DFT results

DFT (LDA) run on hexagonal Rh5La in P6/mmm, hexagonal, on the lattice of LaCo5 finished: DOS near EF (about ±0.2 eV) = 0.910 states/eV per atom
DFT-PBE run on Hf2MnGa2Si in Pbcm finished: formation energy from the elements = -0.38 eV per atom
DFT-PBE run on PTeAsSe2, two-dimensional crystal (remark: doubtful) finished: VBM depth below vacuum = 4.63 eV
PBE+U run on cubic Ni2BeO4 in Fd-3m, cubic finished: lattice constant a = 7.900 Å
DFT-r2SCAN run on triclinic GaAl2InP3Sb in P1, triclinic finished: formation energy from the elements = -0.46 eV per atom
MACE-MPA-0 (machine-learned potential) run on hexagonal BiNa3 in P63/mmc, hexagonal finished: min. optical phonon freq. at Γ (imag. as negative) = 33.70 cm^-1
TASK run on half-Heusler BiCoZr finished: me* = 1.26 m₀
PET-OMat-S (machine-learned potential) run on tetragonal GaLi2PTe in P4/mmm, tetragonal finished: bulk modulus = 40 GPa
MACE-MPA-0 (machine-learned potential) run on tetragonal SnInAg6 in P4/mmm, tetragonal finished: mean atomic volume = 19.3 Å^3/atom
MACE-MPA-0 (machine-learned potential) run on cubic InNa in Pm-3m, cubic finished: mean atomic volume = 27.7 Å^3/atom; vs experiment: InNa (Fd-3m): volume 24.63 Å³/atom (diffraction)
HSEsol run on La2ScAlO6 in R-3 finished: calculated minimum vertical band gap = 6.167 eV
DFT-PBE run on trigonal Y2Ge2O5 in P-3m1, trigonal (remark: doubtful: it includes the strain energy of another functional's geometry) finished: formation energy from the elements = -2.11 eV per atom
DFT-r2SCAN run on La3LuO6 in Pm finished: mean atomic volume = 15.6 Å^3/atom
DFT-PBE run on B1 MgO, +2.4% biaxial strain in the (001) plane finished: low-frequency dielectric constant = 12.8; vs experiment: unstrained MgO (cubic, Fm-3m): static permittivity 9.65 (298 K)
RPBE run on Au3In3N2Sb2 in P4mm, at 1 GPa finished: calculated band gap = 0.00 eV
PET-OMat-S (machine-learned potential) run on tetragonal NiCo4Hf5 in P4/mmm, tetragonal, +3% biaxial strain in the (001) plane finished: mean atomic volume = 16.2 Å^3/atom
DFT-PBEsol run on trigonal Na6Te5O in P31m, trigonal finished: formation energy from the elements = -0.73 eV per atom
SevenNet-0 (machine-learned potential) run on Ga7P5As2 in R3m, +1.5% biaxial strain in the (10-10) plane finished: strain-induced change in total energy = 3.550 meV atom⁻¹, average of the two in-plane principal stresses (tension taken as positive) = 1.736 GPa
PBE0 run on monoclinic ordered Ge0.5Si2.5N4 in Pm, monoclinic, -1.2% biaxial strain in the (100) plane finished: calculated minimum vertical band gap = 6.698 eV
DFT-PBEsol run on trigonal Pb4SSe2Te in P3m1, trigonal finished: me* = 0.56 m₀
DFT-PBE run on cubic MnSc2S4 in Fd-3m, cubic finished: lattice constant a = 10.60 Å, D_calc = 3.044 g/cm³, nearest-neighbor distance averaged over all atoms = 2.458 Å, minimum first-shell distance around Sc = 2.589 Å, maximum first-shell bond length around scandium = 2.589 Å; vs experiment: a = 10.613 Å (spinel, X-ray diffraction), density 3.03 g/cm³ (spinel)
DFT (LDA) run on monoclinic B6N5P in Cm, monoclinic, -2% biaxial strain in the (010) plane finished: calculated band gap = 1.45 eV
DFT-PBE run on cubic ordered W0.5Mo0.5O3 in Fm-3m, cubic (remark: doubtful: the cell isn't fully relaxed) finished: mean atomic volume = 14.0 Å^3/atom
DFT-PBEsol run on Ga3P2N in Cmc21, +1.6% uniaxial strain along [001] finished: mh* (harmonic average over directions) = 0.317 m₀, strain-induced change in total energy = 2.842 meV atom⁻¹, uniaxial tensile stress (negative in compression) = 3.451 GPa